Simulation summary

Crystal  Symmetry  System  Method  Remark  Result  experimental value
SbBiSeTe2  -  2D sheet, bilayer, one layer rotated by 180°, Te directly above Se  HSE06 hybrid DFT  -  calculated band gap 0.7 eV  -
SnSTe  -  2D sheet  rev-vdW-DF2  -  energy of formation -0.1 eV per atom  -
AgCuAl  I4mm  -  MACE-MPA-0 (machine-learned potential)  -  volume 15 Å³ per atom  -
FeCo2BSn  P4/mmm  -  PET-OMat-S (machine-learned potential)  -  elastic constant C44 74.05 GPa; highest zone-centre vibration of the computed cell 678.9 cm⁻¹  -
Cu2ZnSnS4  I-4  -  PW91  -  volume 21 Å³ per atom  volume = 20.02 Å³/atom (293 K, diffraction)
PdPtTe2Se2  P3m1  2/2 SL  SevenNet-l3i5 (machine-learned potential)  doubtful: it relaxed to a cell whose proportions differ from the given one's by over 8%  volume 24 Å³ per atom  -
YScIn2Al2N6  P3m1  1 + 1 superlattice  GGA-PBEsol  -  hole mass (harmonic mean over directions) 0.693 m_e  -
Ge2Sb2S5  -  2D sheet, two monolayers stacked with a 180° twist, sulfur above sulfur  rev-vdW-DF2  -  ionization potential 5.7 eV  -
Ti5Nb  Cm  -  PET-OMAD-S (machine-learned potential)  -  energy of formation 0.0 eV per atom  -
AgPt  Pmmn  2/2 SL  GGA-PBEsol  doubtful  density of states within about 0.4 eV of the Fermi level 0.704 states/eV per atom  -
Pb3CdTe2Se2  P2_1/m  2/2 SL  DFT-LDA  doubtful: the gap is so narrow that the bands may be inverted  mean electron mass 0.14 electron masses  -
MoSe2  -  2D sheet, two monolayers stacked with a 180° twist, selenium above selenium  PBE+D2  -  ionization potential 5.3 eV  -
ScSbTe3  -  sheet, two layers, parallel, Te over Sb  PBE+D3(BJ)  doubtful  electron affinity 3.4 eV  -
FeNiB2  Pmn21  -  GGA-PBEsol  -  calculated band gap 0.0 eV  -
orthorhombic PdGe  -  -  PET-OMAD-S (machine-learned potential)  -  volume 16 Å³ per atom  volume = 15.75 Å³/atom (diffraction)
AlGaP2  P-4m2  1 + 1 superlattice  GGA-PBE  -  elastic Debye temperature 473.3 K  -